DFT (PBE) gives VBiS4 in No. 187 (uniaxially strained by +2.4% along [1-100]) a density of states N(E) averaged over approximately EF ± 0.2 eV of 0.747 states/eV per atom, a spin polarisation in the vicinity of the Fermi level of -20.46 % and a largest local magnetic moment (spin contribution) of 0.640 μB.

DFT (PBEsol) gives TaBaO3 in No. 221 a ρ of 8.949 g/cm³, a mean nearest-neighbour distance of 2.209 Å, a unit-cell parameter a of 4.081 Å and an average of the 6 shortest interatomic distances from the Ta site of 2.040 Å.

DFT (PBE) gives wurtzite aluminum arsenide in No. 186 (+3% equibiaxial strain in (0001)) a V/N of 24.7 Å³/atom. In experiments on unstrained AlAs (F-43m), the volume is 22.67 Å³/atom (diffraction).

SCAN predicts that Ni2PdMn in No. 139 has a density of states N(E) averaged over approximately EF ± 0.2 eV of 0.932 states/eV per atom, an average vF of 2.704 10⁵ m/s, a spin polarisation in the vicinity of the Fermi level of -67.75 % and a largest local magnetic moment (spin contribution) of 3.897 μB.

DFT (PBEsol) gives BaSi2 in P6/mmm (at 1 GPa) a density of states N(E) averaged over approximately EF ± 0.2 eV of 0.564 states/eV per atom.

DFT (PBEsol) gives cubic perovskite strontium manganite (remark: not the ground state; doubtful) a density of states N(E) averaged over approximately EF ± 0.2 eV of 0.282 states/eV per atom and a spin polarisation in the vicinity of the Fermi level of 97.44 %.

r²SCAN+D3(BJ) gives a free-standing 2D crystal of arsenic(III) sulfide (uniaxial strain εyy = +2%, y in-plane and ⊥ shortest lattice vector) an electron affinity χ of 3.35 eV.

rVV10 gives 2H-tungsten diselenide (remark: without LO-TO splitting) a highest-frequency Γ mode without LO–TO splitting of 291 1/cm. Measurements on WSe2 (P63/mmc) find a highest zone-centre phonon of 310 cm⁻¹ (resonant Raman scattering).

DFT (PBEsol) gives BiInAuNi2 in No. 156 an E_form of -0.08 eV per atom.

r2SCAN meta-GGA gives AlLuSc2O6 in No. 187 an E_form of -3.57 eV per atom.

PET-OMAD-S (machine-learned potential) gives Ge2SSe in No. 166 (remark: without LO-TO splitting) a highest-frequency Γ mode without LO–TO splitting of 187 1/cm.

DFT-LDA gives CoCuAl5 in Cm (-1% biaxial strain in the (010) plane) a density of states N(E) averaged over approximately EF ± 0.2 eV of 0.434 states/eV per atom.

DFT (PBE) gives AlB2N3 in No. 155 a V/N of 9.9 Å³/atom.

BLYP gives CuSrOS in No. 47 (remark: doubtful) a density of states N(E) averaged over approximately EF ± 0.2 eV of 0.294 states/eV per atom.

DFT (PBE) gives CaSe2 in No. 139 a V/N of 28.8 Å³/atom.

DFT (PBE) predicts that Cr6DyGe6 in No. 191 has a V/N of 14.4 Å³/atom.

GFN1-xTB (tight binding) gives SbB7N8 in No. 38 a V/N of 10.5 Å³/atom.

DFT (PBEsol) gives Sn4Au2NiPd in No. 164 (+2.4% equibiaxial strain in (0001)) a strain along the (0001) plane normal of -2.218 %.

HSE06 hybrid DFT gives cubic cesium lead tribromide in No. 221 a calculated smallest direct gap of 2.116 eV.

DFT (PBEsol) gives CoNi2Si6 in Immm (+2.25% biaxial strain in the (001) plane) a unit-cell parameter a of 3.864 Å, a lattice constant b of 5.470 Å, a c-axis lattice parameter of 11.15 Å, a ρ of 4.859 g/cm³, a mean nearest-neighbour distance of 2.316 Å and a shortest Si–neighbor distance in the first coordination shell of 2.303 Å.

DFT (PBEsol) predicts that lead(II) fluoride in No. 225 (remark: without LO-TO splitting) has a highest-frequency Γ mode without LO–TO splitting of 248 1/cm. Experimentally, it has a highest zone-centre phonon of 257 cm⁻¹ (300 K, Raman scattering).

PBE+D3(BJ) gives ReSnS2Se2 in P3m1 (at 1.5 GPa) a unit-cell parameter a of 3.472 Å, a c-axis lattice parameter of 11.65 Å, a ρ of 7.199 g/cm³, a mean nearest-neighbour distance of 2.537 Å and an average of the 6 shortest interatomic distances from the Sn site of 2.634 Å.

revPBE gives RuMoN2 in No. 156 a density of states N(E) averaged over approximately EF ± 0.2 eV of 0.600 states/eV per atom.

SevenNet-l3i5 (machine-learned potential) predicts that CaF2-type nickel disilicide (+1.5% shear deformation between [001] and [110]) (remark: without LO-TO splitting) has a highest-frequency Γ mode without LO–TO splitting of 275 1/cm.

DFT (PBEsol) predicts that NbTiSr2O6 in No. 123 (+3% shear deformation between [110] and [001]) has a density of states N(E) averaged over approximately EF ± 0.2 eV of 0.189 states/eV per atom, a strain-induced change in total energy of 3.010 meV/atom and a shearing stress (τ) of 2.595 GPa.

DFT (PBEsol) predicts that Ti2PbSrO6 in No. 31 (remark: doubtful: it includes the strain energy of another functional's geometry) has an E_form of -2.84 eV per atom.

PET-OMAD-S (machine-learned potential) predicts that Ta2Nb4AsP5 in Imm2 (remark: without LO-TO splitting) has a highest-frequency Γ mode without LO–TO splitting of 385 1/cm.

DFT-LDA gives Al3PtNi in No. 156 a density of states N(E) averaged over approximately EF ± 0.2 eV of 0.207 states/eV per atom.

MACE-MPA-0 (machine-learned potential) gives AuSbSe2 in No. 160 an E_form of -0.08 eV per atom.

vdW-DF2 predicts that WMoAl4 in F222 has a density of states N(E) averaged over approximately EF ± 0.2 eV of 0.457 states/eV per atom.

PET-OMat-S (machine-learned potential) gives Pd8GeSi7 in No. 6 an incompressibility of 140 GPa.

DFT-LDA predicts that BiGaNi3 in No. 187 (remark: without LO-TO splitting) has a highest-frequency Γ mode without LO–TO splitting of 286 1/cm.